{"compound": "CuInPI", "space_group": "I212121", "system": "substitutional Zn impurity at the Cu site, 12.5% Zn doping", "method": "DFT (PBE)", "theoretical widest band gap in the vicinity of the Fermi level [eV]": 0.271, "theoretical E_LUMO − E_HOMO [eV]": 0.000}
{"compound": "PbAl2O4 (lead aluminate)", "space_group": "Ama2", "system": "substitutional Si impurity at the Al site, site fraction 1/12", "method": "r²SCAN+rVV10", "theoretical widest band gap in the vicinity of the Fermi level [eV]": 4.191, "theoretical E_LUMO − E_HOMO [eV]": 0.000}
{"compound": "InGa3Al2N6", "space_group": "P3m1", "system": "neutral Ga vacancy defect (site 3 of 3), 36 atoms/cell", "method": "DFT-LDA", "remark": "doubtful: the moment doesn't fit the electron count, so bands are partly filled on this k-mesh", "theoretical widest band gap in the vicinity of the Fermi level [eV]": 0.845, "theoretical E_LUMO − E_HOMO [eV]": 0.000}
{"compound": "α-calcium hydride", "system": "neutral H interstitial, 24 atoms/cell", "method": "DFT (PBE)", "theoretical widest band gap in the vicinity of the Fermi level [eV]": 1.992, "theoretical E_LUMO − E_HOMO [eV]": 0.228}
{"compound": "HfZrO4", "space_group": "Cmmm", "system": "neutral O interstitial, 24-atom cell", "method": "HSE06@PBE", "theoretical widest band gap in the vicinity of the Fermi level [eV]": 5.624, "theoretical E_LUMO − E_HOMO [eV]": 5.624}
{"compound": "Ga2AlAs3", "space_group": "Imm2", "system": "neutral Ga-on-Al antisite, 30-atom cell", "method": "HSE06@PBE", "theoretical widest band gap in the vicinity of the Fermi level [eV]": 1.523, "theoretical E_LUMO − E_HOMO [eV]": 1.523}
{"compound": "Y2TaNbO8", "space_group": "P2", "system": "neutral O vacancy (site 4 of 4), 24-atom cell", "method": "DFT (PBE)", "theoretical widest band gap in the vicinity of the Fermi level [eV]": 2.727, "theoretical E_LUMO − E_HOMO [eV]": 0.712}
{"compound": "Y2Sc4In2CN7", "space_group": "I-42m", "system": "middle pair", "method": "hybrid DFT (HSE06)", "remark": "doubtful", "theoretical widest band gap in the vicinity of the Fermi level [eV]": 1.077, "total magnetization of the cell [Bohr magnetons]": 0.250, "max. atomic spin moment m_s [Bohr magnetons]": 0.062}
{"compound": "CdZnSSe", "space_group": "P3m1", "system": "neutral H interstitial defect, 36 atoms/cell", "method": "DFT-LDA", "theoretical widest band gap in the vicinity of the Fermi level [eV]": 0.256, "theoretical E_LUMO − E_HOMO [eV]": 0.000, "experiment": "Cd0.5Zn0.5S0.5Se0.5 (wurtzite, P63mc): band gap = 2.43 eV (film, 300 K, optical transmission)"}
{"compound": "ordered CdS0.75Te0.25", "space_group": "P3m1", "system": "substitutional As impurity at the S site (site 2 of 3), site fraction 1/12", "method": "r²SCAN+D3(BJ)", "remark": "doubtful: the moment doesn't fit the electron count, so bands are partly filled on this k-mesh", "theoretical widest band gap in the vicinity of the Fermi level [eV]": 0.585, "theoretical E_LUMO − E_HOMO [eV]": 0.000}
{"compound": "h-magnesia", "system": "neutral Mg vacancy defect, 32 atoms/cell", "method": "hybrid DFT (HSE06)", "theoretical widest band gap in the vicinity of the Fermi level [eV]": 4.042, "theoretical E_LUMO − E_HOMO [eV]": 0.471, "total magnetization of the cell [Bohr magnetons]": 2, "max. atomic spin moment m_s [Bohr magnetons]": 0.459, "experiment": "undoped MgO (rock-salt, Fm-3m): band gap = 7.8 eV (approximate)"}
{"compound": "Bi2O2Se (bismuth oxyselenide)", "space_group": "I4/mmm", "system": "neutral Bi vacancy defect, 25 atoms/cell", "method": "HSE03", "remark": "doubtful: the moment doesn't fit the electron count, so bands are partly filled on this k-mesh", "theoretical widest band gap in the vicinity of the Fermi level [eV]": 1.478, "theoretical E_LUMO − E_HOMO [eV]": 0.000, "total magnetization of the cell [Bohr magnetons]": 1.498, "max. atomic spin moment m_s [Bohr magnetons]": 0.212}
{"compound": "antifluorite Mg2Ge", "space_group": "Fm-3m", "method": "hybrid DFT (HSE06)", "theoretical widest band gap in the vicinity of the Fermi level [eV]": 0.528, "theoretical E_LUMO − E_HOMO [eV]": 0.528, "experiment": "band gap = 0.55 eV (polycrystal, thermal gap, extrapolated to 0 K)"}
{"compound": "anatase HfO2", "space_group": "I41/amd", "method": "mBJ", "theoretical widest band gap in the vicinity of the Fermi level [eV]": 6.086, "theoretical E_LUMO − E_HOMO [eV]": 6.086, "experiment": "HfO2 (phase not stated): band gap = 5.8 eV"}
{"compound": "HfSiC2", "space_group": "P3m1", "system": "substitutional N impurity at the C site (next to 4 Si), 25% N doping", "method": "DFT (PBE)", "remark": "doubtful: the cell isn't fully relaxed", "theoretical widest band gap in the vicinity of the Fermi level [eV]": 0.468, "theoretical E_LUMO − E_HOMO [eV]": 0.000}
{"compound": "KNiPS4", "space_group": "P42/mnm", "system": "neutral Ni vacancy defect (site 2 of 2), 28 atoms/cell", "method": "DFT (r2SCAN)", "theoretical widest band gap in the vicinity of the Fermi level [eV]": 0.697, "theoretical E_LUMO − E_HOMO [eV]": 0.000}
{"compound": "4H-zinc(II) sulfide", "space_group": "P63mc", "system": "neutral Zn interstitial, 32 atoms/cell", "method": "DFT-LDA", "theoretical widest band gap in the vicinity of the Fermi level [eV]": 0.907, "theoretical E_LUMO − E_HOMO [eV]": 0.303, "experiment": "undoped ZnS (4H, P63mc): band gap = 3.85 eV"}
{"compound": "RbCl (rubidium chloride)", "space_group": "R-3m", "system": "at a (111) biaxial strain of +1%", "method": "DFT (r2SCAN)", "theoretical widest band gap in the vicinity of the Fermi level [eV]": 5.610, "theoretical E_LUMO − E_HOMO [eV]": 5.610, "experiment": "unstrained RbCl (NaCl type, Fm-3m): band gap = 8.2 eV"}
{"compound": "LiH", "space_group": "Fm-3m", "system": "neutral H vacancy, 54-atom cell", "method": "DFT (PBE)", "theoretical widest band gap in the vicinity of the Fermi level [eV]": 1.768, "theoretical E_LUMO − E_HOMO [eV]": 0.748}
{"compound": "rutile germanium oxide", "space_group": "P42/mnm", "system": "at a (001) biaxial strain of -2%", "method": "rSCAN", "theoretical widest band gap in the vicinity of the Fermi level [eV]": 2.474, "theoretical E_LUMO − E_HOMO [eV]": 2.474, "experiment": "unstrained GeO2 (rutile, P42/mnm): band gap = 4.68 eV"}
{"compound": "HfTi2VO8", "space_group": "Pm", "method": "hybrid DFT (HSE06)", "theoretical widest band gap in the vicinity of the Fermi level [eV]": 2.877, "theoretical E_LUMO − E_HOMO [eV]": 2.877, "max. atomic spin moment m_s [Bohr magnetons]": 0.783}
{"compound": "chalcopyrite-type LiPN2", "method": "DFT-LDA", "theoretical widest band gap in the vicinity of the Fermi level [eV]": 3.597, "theoretical E_LUMO − E_HOMO [eV]": 3.597}
{"compound": "ordered Ga0.75Al0.25As", "space_group": "Pm", "method": "DFT (PBEsol)", "theoretical widest band gap in the vicinity of the Fermi level [eV]": 0.599, "theoretical E_LUMO − E_HOMO [eV]": 0.599, "experiment": "Ga0.75Al0.25As (alloy, F-43m): band gap = 1.81 eV (film, 300 K, direct, reflectivity)"}
{"compound": "AgBiS2 (silver bismuth disulfide)", "space_group": "R-3m", "system": "neutral Ag vacancy defect, 28 atoms/cell", "method": "DFT (PBEsol)", "theoretical widest band gap in the vicinity of the Fermi level [eV]": 0.573, "theoretical E_LUMO − E_HOMO [eV]": 0.000, "experiment": "undoped AgBiS2 (cubic distorted rocksalt, Fm-3m): optical gap = 0.9 eV (bulk)"}